First-principles data

Q: What does DFT (r2SCAN) give for HfMoN3Zr (space group No. 186)?
A: The density of states N(E) averaged over approximately EF ± 0.4 eV is 0.463 states/eV per atom.

Task: estimate the hybrid DFT (HSE06) result for Rb2Ga2SiGe (space group P-6m2) (+2% biaxial strain in the (0001) plane).
Answer: strain perpendicular to the (0001) plane -0.367 %

Q: What does HSE06+BSE give for Zr2N2O (space group I4/mmm)?
A: The lowest direct exciton binding energy is 0.292 eV, the E_opt (first bright exciton) is 2.759 eV and the n_BSE(589 nm) is 2.564.

Measurements on unstrained LiO (P63/mmc) find an optical gap of 3.0 eV (powder, 295 K, UV/Vis diffuse reflectance).
Q: What does hybrid DFT (HSE06) give for Föppl-structure lithium peroxide (uniaxial strain ∥ [11-20]: -1%)?
A: The theoretical bandgap energy is 4.21 eV.

Q: What does PET-OMAD-S (machine-learned potential) give for ordered Li3Sb0.5As0.5 (space group No. 187) (superlattice period 1 + 1)?
A: The θD^el is 378.8 K.

Q: What does DFT (r2SCAN) give for BCo2GeLu (space group No. 107) (with the lattice vectors of LaCo2BGe)?
A: The resistivity ρ at 300 K is 38.9 uOhm cm.

Task: estimate the DFT (r2SCAN) result for LiTaF6 (lithium hexafluorotantalate) (space group No. 225).
Answer: mean atomic volume 15.0 Å^3/atom

Q: What does hybrid DFT (HSE06) give for ordered In0.75Ga0.25Sb (space group No. 6)?
A: The theoretical bandgap energy is 0.19 eV.

Q: What does rVV10 give for In2GaF5 (space group I4mm) (+2% uniaxial strain along [110], other dimensions held)?
A: The ΔE vs. the undeformed cell is 0.453 meV/atom and the uniaxial stress σ (positive in tension) is 0.356 GPa.

Task: estimate the GFN1-xTB (tight binding) result for B5N4Sb (space group No. 82) (remark: without LO-TO splitting).
Answer: highest optical phonon frequency at Γ 1045 cm⁻¹

Task: estimate the DFT (LDA) result for ScZn3 (space group No. 194) (with the lattice vectors of TiZn3).
Answer: density of states N(E) averaged over approximately EF ± 0.2 eV 0.504 states/eV per atom

Q: What does r2SCAN0 give for HgOSbSe (space group No. 5)?
A: The theoretical bandgap energy is 2.16 eV.

Q: What does PBEsol+SOC give for AlCoNbNi (space group No. 216) (uniaxial strain ∥ [111]: -1%)?
A: The density of states N(E) averaged over approximately EF ± 0.2 eV is 1.001 states/eV per atom, the largest atomic spin magnetic moment is 0.523 μ_B and the magnitude of the largest atomic orbital magnetic moment is 0.027 μ_B.

As measured, unstrained ZnTiO3 (R-3) has a band gap of 3.1 eV.
Task: estimate the hybrid DFT (HSE06) result for ZnTiO3 (space group Cmc21) (+3% uniaxial strain along [010]).
Answer: theoretical Eg (direct) 3.880 eV

Task: estimate the DFT (LDA) result for SSeZr (space group No. 156).
Answer: mean atomic volume 22.2 Å^3/atom

Task: estimate the DFT (PBEsol) result for NTi6 (space group No. 162).
Answer: compression modulus 140 GPa

Task: estimate the optB88-vdW result for Ca2Co3FeP2Si2 (space group No. 5) (ε_biax = +2.4% in the (001) plane).
Answer: mean atomic volume 15.2 Å^3/atom

Task: estimate the DFT (PBEsol) result for ZrTaRu2 (space group P4/mmm) (remark: without LO-TO splitting).
Answer: highest optical phonon frequency at Γ 207 cm⁻¹

Task: estimate the DFT (r2SCAN) result for AlGa2Hf (space group No. 139).
Answer: resistivity ρ at 300 K 12.6 uOhm cm

Q: What does PBEsol+U give for ordered Mg0.125Cd0.875S0.125Se0.875 (space group No. 156)?
A: The conduction-band effective mass is 0.07 mₑ.

Q: What does hybrid DFT (HSE06) give for AgGa3 (space group No. 123) (remark: doubtful: it includes the strain energy of another functional's geometry)?
A: The E_form is 0.07 eV atom⁻¹.

Task: estimate the DFT (r2SCAN) result for In3MgPd2 (space group No. 191).
Answer: mean atomic volume 21.2 Å^3/atom

Q: What does DFT (r2SCAN) give for Ni4Pt (space group No. 87) (uniaxial strain ∥ [110]: -3%)?
A: The net magnetic moment μ is 0.69 μ_B/atom.

Q: What does PET-OMat-S (machine-learned potential) give for BaGa2Pt (space group No. 166) (remark: without LO-TO splitting)?
A: The highest optical phonon frequency at Γ is 168 cm⁻¹.

Q: What does B3PW91 give for ordered Cd0.2Hg0.8Se0.6Te0.4 (space group No. 44)?
A: The theoretical Eg (direct) is 0.308 eV.

Q: What does DFT (r2SCAN) give for In4Sc3Ti (space group No. 139)?
A: The density of states N(E) averaged over approximately EF ± 0.2 eV is 0.436 states/eV per atom and the degree of spin polarisation around EF is 35.12 %.

Q: What does DFT (PBEsol) give for CSiSn (space group No. 156)?
A: The mean atomic volume is 16.8 Å^3/atom.

When unstrained BeS (F-43m) is measured, the band gap is 5.5 eV.
Task: estimate the rMGGAC result for zinc-blende BeS (space group F-43m) (-2% uniaxial strain along [001]).
Answer: theoretical bandgap energy 3.76 eV

Task: estimate the HSEsol result for Ga2La3 (space group No. 139) (+3% (001) biaxial strain, out-of-plane dimension fixed).
Answer: density of states N(E) averaged over approximately EF ± 0.2 eV 1.017 states/eV per atom, ΔE vs. the undeformed cell 13.80 meV/atom and half-trace of the in-plane stress tensor (compression negative) 2.636 GPa

Task: estimate the DFT (PBEsol) result for Ag2Cl6InNa (space group No. 146) (remark: without LO-TO splitting).
Answer: highest optical phonon frequency at Γ 264 cm⁻¹

Q: What does vdW-DF-cx give for AlIrLi2O4 (space group No. 10) (ε_biax = -1% in the (100) plane)?
A: The mean atomic volume is 9.0 Å^3/atom.

Task: estimate the DFT (LDA) result for B2NP (space group No. 160) (ε_biax = +0.75% in the (0001) plane).
Answer: theoretical Eg (direct) 1.431 eV